C4H4N8 (space group P21/c, No. 14)
functional: HSE06
computed min. direct gap: 3.29 eV

CuZn2AlSe4 (space group I-4, No. 82)
functional: HSE06
computed min. direct gap: 2.25 eV
computed band gap in the presence of spin-orbit coupling: 2.16 eV

HgMoO4 (space group C2/c)
functional: HSE06
computed min. direct gap: 4.06 eV
computed band gap in the presence of spin-orbit coupling: 3.78 eV
density: 7.05 g cm⁻³
energy relative to the most stable decomposition products: -28 meV/atom

Ni3AlO6 (space group R3, No. 146)
functional: r²SCANh
computed min. direct gap: 1.20 eV
density: 5.62 g cm⁻³
energy relative to the most stable decomposition products: 78 meV/atom

Cd2SnGeAs4 (space group I-4, No. 82)
functional: HSE06
computed min. direct gap: 0.41 eV

CdZnSi2P4 (space group I-4, No. 82)
functional: HSE06
computed min. direct gap: 2.11 eV
computed band gap in the presence of spin-orbit coupling: 2.10 eV

TlBS2 (space group R-3m, No. 166)
functional: r²SCAN+rVV10
computed min. direct gap: 2.18 eV

GaAl2N3 (space group Cm, No. 8)
functional: HSE06+D3
computed min. direct gap: 4.91 eV
computed band gap in the presence of spin-orbit coupling: 4.90 eV
density: 4.38 g cm⁻³
energy relative to the most stable decomposition products: 7 meV/atom
lab value: GaAl2N3 (alloy, P63mc): band gap 4.87 eV (film, optical transmittance and reflectance)

Ra3Er2O5Br2 (space group I4/mmm, No. 139)
functional: HSE06
remark: 4f levels left out
computed min. direct gap: 5.23 eV

Rb3Nb(O2)4 (space group I-42m, No. 121)
functional: HSE06
computed min. direct gap: 4.81 eV

CuMnInSe3 (space group C2221, No. 20)
functional: HSE06
computed min. direct gap: 1.49 eV

GdAlO3 perovskite (space group Pnma)
functional: HSE06
computed min. direct gap: 6.83 eV
computed band gap in the presence of spin-orbit coupling: 6.63 eV
lab value: optical gap 7.08 eV (host exciton energy)